DFT results

DFT-r2SCAN predicts that tetragonal InGaTe5 (No. 82) has an electronic dielectric constant of 12.77. DFT-r2SCAN gives Ca2Nb2O7 (Fd-3m) a magnetic moment of 0.00 μB per atom. r²SCAN+rVV10 gives PbCl2-type europium(II) chloride a formation energy from the elements of -2.84 eV per atom. In the lab, it shows a formation enthalpy of -195.8 kcal/mol (298 K, solution calorimetry). an optimally tuned hybrid with spin-orbit coupling predicts that monoclinic Cs3Na2TaO5 (No. 15) has a calculated electronic band gap of 5.20 eV. r²SCAN+rVV10 gives orthorhombic K4AgPbBi2 (No. 28) a crystallographic density Dx of 4.96 g cm⁻³, an energy relative to competing phases of 53 meV per atom, a cohesive energy Ec of 2.26 eV per atom and a density of states at the Fermi energy of 0.14 per eV per atom. DFT-r2SCAN predicts that cubic Ti2ReGa (No. 225) has a ρ(300 K) of 39.2 uOhm cm. PBEsol with the coupling to phonons predicts that Nb2CN (P63/mmc) has a linear specific heat coefficient of 5.09 mJ/(mol K²). r²SCAN+rVV10 predicts that orthorhombic silver iodide (AgI) (No. 63) has a calculated electronic band gap of 1.46 eV. Measurements on AgI (phase not stated) find a band gap of 2.82 eV. DFT-r2SCAN predicts that orthorhombic lanthanum monosilicide (LaSi) (No. 63) has a crystallographic density Dx of 5.35 g cm⁻³, an energy relative to competing phases of -33 meV per atom, a cohesive energy Ec of 5.11 eV per atom and a density of states at the Fermi energy of 0.46 per eV per atom. When LaSi (orthorhombic, Pnma) is measured, the density is 5.386 g/cm³ (X-ray density). r²SCAN+rVV10 gives rhombohedral Pb3Bi2Se6 (No. 166) a magnetic moment of 0.00 μB per atom. a learned potential, quasi-harmonic to first order, on a structure that the potential relaxed and DFT didn't gives La3Te4 (I-43d) an orientationally averaged coefficient of linear thermal expansion α at room temperature from a machine-learned interatomic potential of 14.9 ppm/K, a mean linear thermal expansion coefficient from 300 to 1000 K predicted by a machine-learning potential of 15.0 ppm/K, a MLIP-predicted mode-averaged Gruneisen parameter at room temperature of 2.06, an αV KT (300 K, ML potential) of 2.66 MPa/K, an a-axis CTE at room temperature (MLIP) of 14.9 ppm/K and a MLIP-predicted axial thermal expansion coefficient αb at room temperature of 14.9 ppm/K. In experiments on La3Te4 (I-43d), the Grüneisen parameter is 1.76 (295 K, experimental thermodynamic value from Delaire et al. 2009). DFT-HSE06 gives Cs3PSe4 (Pnma) a calculated electronic band gap of 3.01 eV. DFT-HSE06 predicts that cubic LaRhSe (No. 216) has a calculated electronic band gap of 1.06 eV. DFT-r2SCAN gives B2 ScAl a crystallographic density Dx of 3.12 g cm⁻³, an energy relative to competing phases of 7 meV per atom and a density of states at the Fermi energy of 0.36 per eV per atom. r²SCAN+rVV10 gives orthorhombic Sr2OBr2 (No. 72) a m*_DOS,e of 0.37 m_0, a m*e along the lightest axis of 0.32 m_0, a heaviest principal electron mass of 0.41 m_0, an interband spacing to the next-higher band at the electron band edge of 1.60 eV, a hole DOS mass of 6.78 m_0 and a smallest principal effective mass of holes of 1.64 m_0. r²SCAN, of the electrons alone, at long wavelengths predicts that orthorhombic cesium tribromide (CsBr3) (No. 62) has a n of 1.864 and an optical anisotropy Δn of 0.407. perturbation theory (r²SCAN) gives tetragonal CuZn2AlS4 (No. 82) (temperature: 300, bands: hse06, carriers: holes, doping: 19) an ε∞ (AMSET input) of 5.7. DFT-HSE06 gives monoclinic Zn14As2S17 (No. 8) a calculated Eg (direct) of 2.88 eV. r²SCAN+rVV10 with independent particles and HSE06's gap, at 589 nm predicts that cubic Rb2SBr6 (No. 225) (gap: HSE06, wavelength: 589, thickness: 500) has a refractive index at 589 nm (for photon energies below the direct gap) of 2.95 and a birefringence at 589 nm (if below the direct band gap) of 0.000. r²SCAN+rVV10 predicts that orthorhombic scandium oxyhydroxide (ScO(OH)) (No. 36) has a magnetic moment of 0.00 μB per atom. DFT-HSE06 predicts that trigonal CsZn3PI4 (No. 156) has a calculated Eg (direct) of 3.24 eV. r²SCAN+rVV10 predicts that trigonal NaEuSnF6 (No. 143) has an average volume per atom of 13.3 A^3/atom. DFT-PBE predicts that cubic NaPtIn2 (No. 225) has a formation energy from the elements of -0.31 eV per atom. DD-r²SCANH with spin-orbit coupling predicts that rhombohedral CsAgF6 (No. 148) has an offset of the lowest direct gap above the band gap computed with DD-r²SCANH of 0.04 eV.